First-principles data

| formula | space group | system | experiment | theory | remark | result |
|---|---|---|---|---|---|---|
| Ni2CuAl3 | Cmmm, no. 65 | 10 GPa | - | DFT-HSE06 | - | density of states within about 0.2 eV of the Fermi energy 0.201 states/eV per atom |
| Pb7Se2Te5 | C2/m, no. 12 | - | - | DFT-r2SCAN | doubtful: it includes the strain energy of another functional's geometry | ΔHf -0.53 eV/atom |
| LaCN2I | P21/m, no. 11 | - | - | DFT-PBEsol | - | lowest zone-centre optic mode frequency (negative when imaginary) 81.14 cm⁻¹; average high-frequency dielectric constant 6.139; isotropically averaged refractive index n(λ → ∞) 2.478 |
| PdAuSn | I4mm, no. 107 | - | - | DFT-PBEsol | doubtful | average vF 9.339 10⁵ m/s |
| AlSiTe | R-3m, no. 166 | - | - | HSEsol | - | calculated bandgap energy 1.40 eV |
| Cu2GaZn3 | P-4m2, no. 115 | lattice fixed to that of Cu2GaAl3 | - | GAM | - | density of states within about 0.2 eV of the Fermi energy 0.343 states/eV per atom |
| ordered Sn0.5Ge0.4Si0.1 | Imm2, no. 44 | - | - | DFT-r2SCAN | - | lattice parameter a 4.304 Å; lattice parameter b 4.310 Å; unit-cell parameter c 30.60 Å; density ρ 5.336 g cm⁻³; nearest-neighbor distance averaged over all atoms 2.616 Å; d_min(Sn–first shell) 2.644 Å |
| Lu3Pd6Ag2Au | C2/m, no. 12 | - | - | HSE12s | - | atomic volume 17.5 Å3/atom |
| h-boron nitride | - | - | volume 9.04 Å³/atom (diffraction) | GFN1-xTB (tight binding) | - | atomic volume 9.3 Å3/atom |
| MnCo2Sn4 | R-3m, no. 166 | - | - | DFT-HSE06 | - | density of states within about 0.2 eV of the Fermi energy 0.221 states/eV per atom |
| La2AgIn3 | Cm | - | - | DFT-r2SCAN | - | electrical resistivity at 300 K 87.1 μΩ cm |
| SrBeSbH | P3m1, no. 156 | ε_[0001] = +3%, uniaxial | - | DD-PBE0 | - | calculated bandgap energy 1.93 eV |